{"formula": "BaSr₂Zn", "sg": "P4/mmm", "xc": "BLYP", "formation enthalpy [eV/atom]": -0.16}
{"formula": "CuIn₂AsS₂", "sg": "I-4m2", "xc": "vdW-DF2", "remark": "without LO-TO splitting", "maximum zone-center phonon frequency (no LO-TO splitting) [cm-1]": 262}
{"formula": "gamma-GaSe", "sg": "R3m", "case": "-0.8% uniaxial strain along [11-20]", "xc": "rVV10", "V/N [A^3/atom]": 25.5, "expt.": "unstrained GaSe (P63/mmc): volume = 24.13 Å³/atom (diffraction)"}
{"formula": "SrCaAl", "sg": "P4/nmm", "xc": "PET-MAD-S 1.6 (machine-learned potential)", "elastic stiffness c11 [GPa]": 27.89, "elastic stiffness c12 [GPa]": 29.19, "elastic stiffness c13 [GPa]": 22.03, "elastic stiffness c33 [GPa]": 42.69, "elastic stiffness c44 [GPa]": 21.33}